1. Rh$_{2}$CdIn [#123]: DFT-HSE06 (remark: without LO-TO splitting) highest phonon wavenumber at q = 0 (without LO–TO splitting) 194 cm^-1
2. Lu2PdAg [P4/mmm], +1% uniaxial strain along [110]: DFT-r2SCAN (remark: without LO-TO splitting) highest phonon wavenumber at q = 0 (without LO–TO splitting) 127 cm^-1
3. InGa$_{4}$As$_{2}$Sb$_{3}$ [#160], -0.75% uniaxial strain along [0001]: DFT-r2SCAN (remark: without LO-TO splitting) highest phonon wavenumber at q = 0 (without LO–TO splitting) 257 cm^-1
4. NbVN$_{2}$ [#174]: PET-MAD-S 1.6 (machine-learned potential) (remark: without LO-TO splitting) highest phonon wavenumber at q = 0 (without LO–TO splitting) 700 cm^-1
5. FrK$_{3}$Br$_{4}$ [#65], on the lattice of FrRb3Br4: DFT-HSE06 (remark: without LO-TO splitting) highest phonon wavenumber at q = 0 (without LO–TO splitting) 107 cm^-1
6. WTaSi$_{2}$C$_{4}$ [#156]: DFT-r2SCAN (remark: without LO-TO splitting) highest phonon wavenumber at q = 0 (without LO–TO splitting) 832 cm^-1
7. Ga$_{5}$B$_{2}$As$_{4}$Sb$_{3}$ [#160]: SevenNet-l3i5 (machine-learned potential) (remark: without LO-TO splitting) highest phonon wavenumber at q = 0 (without LO–TO splitting) 583 cm^-1
8. CaAuLi [#44], at 3 GPa: DFT-HSE06 (remark: without LO-TO splitting) highest phonon wavenumber at q = 0 (without LO–TO splitting) 389 cm^-1
9. FrOsF6 [R-3m], +1% biaxial strain in the (10-10) plane: DFT-PBEsol (remark: without LO-TO splitting) highest phonon wavenumber at q = 0 (without LO–TO splitting) 662 cm^-1
10. Ba2P [I41/amd]: GAM (remark: without LO-TO splitting) highest phonon wavenumber at q = 0 (without LO–TO splitting) 197 cm^-1
11. Zr$_{2}$N$_{2}$Te [#194], +2% biaxial strain in the (0001) plane, other dimensions held: DFT-HSE06 (remark: without LO-TO splitting) highest phonon wavenumber at q = 0 (without LO–TO splitting) 648 cm^-1
12. Ti4N3 [Cmmm], -0.75% uniaxial strain along [010]: MACE-MPA-0 (machine-learned potential) (remark: without LO-TO splitting) highest phonon wavenumber at q = 0 (without LO–TO splitting) 601 cm^-1
13. LiCaScF$_{6}$ [#174]: DFT-HSE06 (remark: without LO-TO splitting) highest phonon wavenumber at q = 0 (without LO–TO splitting) 464 cm^-1
14. Rh$_{4}$Ni [#87], at 10 GPa: DFT-HSE06 (remark: without LO-TO splitting) highest phonon wavenumber at q = 0 (without LO–TO splitting) 243 cm^-1
15. Ba$_{2}$LaTaO$_{6}$ [#12], at 5 GPa: DFT-HSE06 (remark: without LO-TO splitting) highest phonon wavenumber at q = 0 (without LO–TO splitting) 822 cm^-1
16. SrCuIn$_{2}$Ge [#107]: DFT-PBEsol (remark: without LO-TO splitting) highest phonon wavenumber at q = 0 (without LO–TO splitting) 229 cm^-1
17. NaIF$_{6}$ [#148]: DFT-HSE06 (remark: doubtful: it relaxed to a cell whose proportions differ from the given one's by over 8%; without LO-TO splitting) highest phonon wavenumber at q = 0 (without LO–TO splitting) 609 cm^-1
18. Ag$_{2}$NiCu [#123]: PET-OMat-S (machine-learned potential) (remark: without LO-TO splitting) highest phonon wavenumber at q = 0 (without LO–TO splitting) 218 cm^-1
19. Ta$_{2}$V$_{2}$CN$_{3}$ [#25]: MACE-MPA-0 (machine-learned potential) (remark: without LO-TO splitting) highest phonon wavenumber at q = 0 (without LO–TO splitting) 535 cm^-1
20. Hg$_{2}$SSe [#141], at 2 GPa: DFT-PBEsol (remark: without LO-TO splitting) highest phonon wavenumber at q = 0 (without LO–TO splitting) 238 cm^-1
21. In$_{3}$GaAl$_{2}$N$_{6}$ [#156], -2.4% biaxial strain in the (0001) plane: DFT-PBEsol (remark: without LO-TO splitting) highest phonon wavenumber at q = 0 (without LO–TO splitting) 803 cm^-1
22. Cs2NaFeCl6 double perovskite [Fm-3m]: DFT-HSE06 (remark: without LO-TO splitting) highest phonon wavenumber at q = 0 (without LO–TO splitting) 287 cm^-1 [measured: highest zone-centre phonon = 299.7 cm⁻¹ (single crystal, 110 K, polarised Raman scattering)]
23. Be$_{3}$ZnSe$_{4}$ [#215]: DFT-PBEsol (remark: without LO-TO splitting) highest phonon wavenumber at q = 0 (without LO–TO splitting) 554 cm^-1
24. SnGe3S4 [Pm]: r2SCAN+rVV10 (remark: without LO-TO splitting) highest phonon wavenumber at q = 0 (without LO–TO splitting) 328 cm^-1